Simulation summary

Formula, Symmetry, System, experiment, Theory, Remark, Result
InAl₂P₂As, "P3m1, #156", on the lattice of GaAl2P2As, -, hybrid DFT (HSE06), -, computed smallest direct gap 2.926 eV
BiNO2F6, Cmmm, at 6 GPa, -, HSE06+D3, doubtful: two programs disagree under rVV10, a 6.725 Å; volumetric strain -18.01 %
TaRhPtZn, I-4m2, -, -, PET-OMat-S (machine-learned potential), -, ΔEf -0.6 eV/atom
PtSbTe, "Pmn2₁, #31", -, -, hybrid DFT (HSE06), -, mean density of states in a window of roughly ±0.2 eV centred on EF 0.433 states/eV per atom
B19 VPt, "Pmma, #51", "+4.5% uniaxial strain along [001], other dimensions held", -, hybrid DFT (HSE06), -, "mean density of states in a window of roughly ±0.2 eV centred on EF 0.845 states/eV per atom; Fermi-surface average of vF 4.008 10⁵ m/s; total energy per atom referenced to zero strain 30.38 meV per atom; σ (uniaxial, tension positive) 14.59 GPa"
zinc-blende magnesium selenide, "F4̄3m, #216", -0.75% biaxial strain in the (110) plane, "unstrained MgSe (zincblende, F-43m): band gap = 4.0 eV", hybrid DFT (HSE06), -, computed E_gap 3.6 eV
Zr₆AlGa₂N₃, "C2/m, #12", -, -, SevenNet-0 (machine-learned potential), -, Hill-averaged shear modulus GH 41.19 GPa; VRH-averaged elastic modulus E 112.1 GPa; highest Γ-point phonon frequency of the simulation cell 460.0 cm^-1; mixing enthalpy with respect to R3̄m Zr₂GaN and R3̄m Zr₂AlN 2.517 meV per atom; ν_VRH 0.360; longitudinal sound speed in the polycrystalline material 5.468 km s⁻¹
NbNi₂, "I4/mmm, #139", -, -, hybrid DFT (HSE06), -, mean density of states in a window of roughly ±0.2 eV centred on EF 0.328 states/eV per atom; Fermi-surface average of vF 5.774 10⁵ m/s
VWS₃Se, "P3m1, #156", -, -, HSE06+D3(BJ), -, elastic modulus C44 24.30 GPa; largest local magnetic moment (spin contribution) 1.041 μ_B; ν_VRH 0.214
Mg2Sc2Co, I4/mmm, -, -, DFT (LDA), -, magnetic moment 0.1 Bohr magnetons per atom
CuPt-type In₀.₅Al₀.₅P, -, +2% uniaxial strain along [0001], "In0.5Al0.5P (alloy, F-43m): smallest direct gap = 2.69 eV (film, 5 K)", PBEsol0, -, computed smallest direct gap 2.799 eV
ordered Hf₀.₅Zr₀.₅Se₁.₅Te₀.₅, "P3m1, #156", -0.75% uniaxial strain along [1-100], -, HSE06+D3(BJ), -, frequency of the lowest Γ-point optical mode (negative values denote imaginary frequencies) 29.75 cm^-1